ZB indium(III) phosphide, biaxial ε∥ = -1.2%, (110) plane / PET-MAD-S 1.6 (machine-learned potential) / cell volume per atom: 25.3 Å^3/atom; vs measured: unstrained InP (F-43m): volume = 25.03 Å³/atom (diffraction)
hcp nickel in P63/mmc, #194 / MACE-MPA-0 (machine-learned potential) (remark: without LO-TO splitting) / top zone-centre optical mode: 284 cm⁻¹
PdLi2P2O7 in Imma, #74 / DFT-PBE / enthalpy of formation: -1.98 eV/atom
hafnium diselenide in P63/mmc, #194 / DFT-PBEsol (remark: doubtful: it includes the strain energy of another functional's geometry) / energy difference ΔE with respect to the octahedral 1T phase: 172.4 meV per atom
Os-Fe-Ni compound OsFeNi6 in C2/m, #12 / DFT-PBE / net spin moment: 0.57 μB per atom
Ga3PAs2 in P63mc, -0.8% biaxial strain in the (10-10) plane / DFT-PBEsol / calculated band gap: 0.65 eV
ordered Hg0.5Zn0.5S in P63mc, #186, [1-100], [0001] shear strain component = +4.5% / Stillinger-Weber (force field) / strain energy per atom: 3.171 meV per atom / tangential stress: 0.995 GPa
Hg6SeTe5 in P-3m1, #164 / DFT-PBE / calculated band gap: 0.00 eV
lithium tungsten oxide Li8WO6 in R-3, #148, biaxial ε∥ = +1.5%, (0001) plane / DFT-PBE (remark: doubtful) / electronic DOS in a window of about ±0.4 eV centered on the Fermi energy: 0.457 states/eV per atom
lead iron titanium oxide PbFe2TiO6 in R3, #146 / AM05 / net spin moment: 0.00 μB per atom
ordered Na0.5Li0.5AlO2 in C2221, #20 / HSE06@PBE / calculated minimum vertical band gap: 5.832 eV
cadmium nickel oxide CdNiO2 in R-3m, #166 / DFT-PBEsol / enthalpy of formation: -0.78 eV/atom
HfZrSi2O8 in I-4, on the lattice of HfZrGe2O8 / revTPSS / calculated minimum vertical band gap: 4.209 eV
rhombohedral Al4C3 in R-3m, -3% biaxial strain in the (0001) plane / CHGNet 0.3.0 (machine-learned potential) / lowest zone-centre optic mode frequency (negative when imaginary): 150.4 cm⁻¹
rhombohedral sodium niobium oxide in R3c, #161 / DFT-PBEsol / enthalpy of formation: -2.54 eV/atom; vs measured: NaNbO3 (orthorhombic perovskite, Pbcm): formation enthalpy = -1299 kJ/mol (powder, 298 K, oxide melt solution calorimetry with thermochemical cycle)
LiDy4FeCd2 in R-3m / SevenNet-l3i5 (machine-learned potential) / cell volume per atom: 24.7 Å^3/atom
HfWSe2Te2 in P-6m2, #187, ε_[11-20] = -1%, uniaxial / r2SCAN+D3(BJ) / electronic DOS in a window of about ±0.2 eV centered on the Fermi energy: 0.274 states/eV per atom / strain energy per atom: 0.704 meV per atom / applied uniaxial stress (σ > 0 for tension): -0.620 GPa
ordered In0.5GaAl0.5O3 in R3, #146, ε_[0001] = +1%, uniaxial / DFT-PBEsol / cell volume per atom: 10.1 Å^3/atom
CaMgCl4 in C2/m, -1% uniaxial strain along [010] / PET-OMAD-S+D3(BJ) (machine-learned potential) / cell volume per atom: 23.2 Å^3/atom
w-aluminum nitride, ε_[0001] = +1%, uniaxial / mBJ / CBM effective mass: 0.33 m0
ordered Mg0.25Cd0.5Zn0.25S in P3m1, #156 / DFT (r2SCAN) / orientationally averaged effective hole mass (harmonic average): 0.526 m0
Pd11Ni2Ga3Al2 in C2/m / DFT-PBE / net spin moment: 0.00 μB per atom
YSc3InN5 in R3m, +2.25% shear strain between [1-100] and [0001] / DFT-PBEsol / strain energy per atom: 2.094 meV per atom / tangential stress: 2.478 GPa
GeSSe in P3m1 / DFT (LDA) / cell volume per atom: 20.1 Å^3/atom
silicon in R-3m, #166, under 10 GPa pressure / DFT-PBEsol / electronic DOS in a window of about ±0.4 eV centered on the Fermi energy: 0.407 states/eV per atom / enthalpy relative to the Pm-3m phase: 10.00 meV per atom
Al3N2As in P3m1, #156 / DFT-PBE / elastic stiffness coefficient c33: 251.6 GPa / elastic stiffness coefficient c44: 35.59 GPa / isotropic Poisson ratio (VRH): 0.318 / empirically estimated Vickers hardness: 7.125 GPa / longitudinal sound speed in the polycrystalline material: 6.954 km/s / isotropic aggregate VS: 3.593 km/s
AlIn5P2As4 in Pm, #6, biaxial ε∥ = -1.6%, (001) plane / PET-MAD-S 1.6 (machine-learned potential) / cell volume per atom: 25.9 Å^3/atom
AlBN2 in P3m1, -1% biaxial strain in the (0001) plane / GW (G₀W₀@PBE) / calculated minimum vertical band gap: 6.750 eV
scandium bismuth oxide ScBiO3 in Cc, #9 / r2SCAN+rVV10 / CBM effective mass: 0.51 m0
gray As in R-3m, -1.2% uniaxial strain along [1-100] / PBE+D3(BJ) / strain energy per atom: 0.993 meV per atom / applied uniaxial stress (σ > 0 for tension): -1.198 GPa
niobium manganese cobalt antimonide Nb2MnCoSb2 in R3m, #160, ε_[11-20] = -3%, uniaxial / SevenNet-0 (machine-learned potential) / strain energy per atom: 3.707 meV per atom / applied uniaxial stress (σ > 0 for tension): -2.036 GPa
ordered W0.5Mo0.5N in P-6m2, #187, biaxial ε∥ = +2%, (0001) plane / DFT-PBE (remark: without LO-TO splitting) / top zone-centre optical mode: 492 cm⁻¹